Experiment gives Cs2PuBr6 (Fm-3m) a formation enthalpy of -1698 kJ/mol (298.15 K, selected value of the NEA critical review). We ran PET-OMat-S (machine-learned potential) on Cs2PuBr6 (space group P-3m1) and found that its ΔEf is -1.80 eV per atom. We ran HSE on TaRu2 (space group P63/mmc) and found that its C33 is 539.0 GPa, its C44 is 73.48 GPa, its Hill-averaged Poisson ratio is 0.407, its longitudinal acoustic velocity (polycrystalline average) is 5.043 km s⁻¹, its speed of sound (shear waves, polycrystal) is 1.992 km s⁻¹ and its Debye temperature (elastic) is 273.8 K. When Pb3SnTe4 (space group C2/m) is calculated with DFT-LDA, the volume is 31.7 Å³/atom. When CdHg2ZnS4 (space group Amm2) is calculated with GGA-PBEsol, the Debye temperature (elastic) is 206.0 K.